DFT results

| Crystal | Symmetry | System | Functional | Remark | Result | experiment |
|---|---|---|---|---|---|---|
| TaNbCN | #160 | neutral oxygen in an interstitial position (Oᵢ), supercell of 28 atoms | r2SCAN | - | maximum host-atom displacement 0.349 angstrom | - |
| (010)-oriented Ti₃CoPd₂Ge₃ surface | #38 | 22.9 Å thick | r2SCAN | - | surface energy γ 2.05 J/m2 | - |
| (112̄0)-oriented InBP₂ surface | #160 | 3.6 Å thick | r²SCAN+rVV10 | - | theoretical Eg 1.41 eV | - |
| LaCo₂Ge | #166 | - | vdW-DF | doubtful | D(E) averaged from about 0.2 eV below to about 0.2 eV above EF 0.721 states/eV per atom | - |
| rock-salt NaF | Fm-3m | neutral Na vacancy, 32-atom cell | PBEsol | - | maximum local spin moment 0.092 μ_B | - |
| Ag | C2/m | neutral Ag vacancy (site 1 of 2), 27-atom cell, from the pure elements | PET-OMAD-S (machine-learned potential) | - | E_form 0.99 eV | - |
| Sn₃C₂Ge | #156 | boron at the carbon position (B_C) (site 1 of 4), 8.33% B substitution | LDA | - | D(E) averaged from about 0.4 eV below to about 0.4 eV above EF 0.121 states/eV per atom | - |
| Au₄Al₅Ga₃ | #215 | - | r2SCAN | - | D(E) averaged from about 0.4 eV below to about 0.4 eV above EF 0.279 states/eV per atom; E_mix (ref. AuAl₂ and AuGa₂, both Fm3̄m) 1.837 meV per atom | - |
| (010)-oriented K₂CuAs surface | #63 | 7.6 Å thick | PBE+D3 | - | WF 0.54 eV | - |
| (101̄0)-oriented anti-NiAs-type NbN surface | - | 7.5 Å thick | r2SCAN | - | mean nearest-neighbour distance 2.163 angstrom; film thickness measured between the outermost atomic centers 6.295 angstrom; shortest interatomic distance 2.111 angstrom | - |
| MoSSe | #8 | neutral selenium-site vacancy (V_Se) (site 2 of 3), 27 atoms per supercell, pure elements as reference | PET-OMat-S+D3(BJ) (machine-learned potential) | - | E_form 2.99 eV | - |
| BaSrZrTiO₆ | #216 | - | PBEsol | - | average ε∞ 5.521; long-wavelength refractive index n∞ averaged over polarisation directions 2.350; double refraction (ne − no) 0.000 | - |
| pyrite-type RuS₂ | #205 | - | SevenNet-0 (machine-learned potential) | - | volume per atom 15.1 Å^3/atom | volume = 14.72 Å³/atom (diffraction) |
| MoSeTe | #160 | two-dimensional structure, 3 monolayers | rSCAN | doubtful | ionisation energy 5.65 eV | - |
| Ga₃Al₃Sb₅P | #8 | - | PET-OMAD-S (machine-learned potential) | - | formation enthalpy -0.15 eV/atom | - |
| YSc₃Al₂N₆ | #5 | - | PBE | - | average ε∞ 9.081 | - |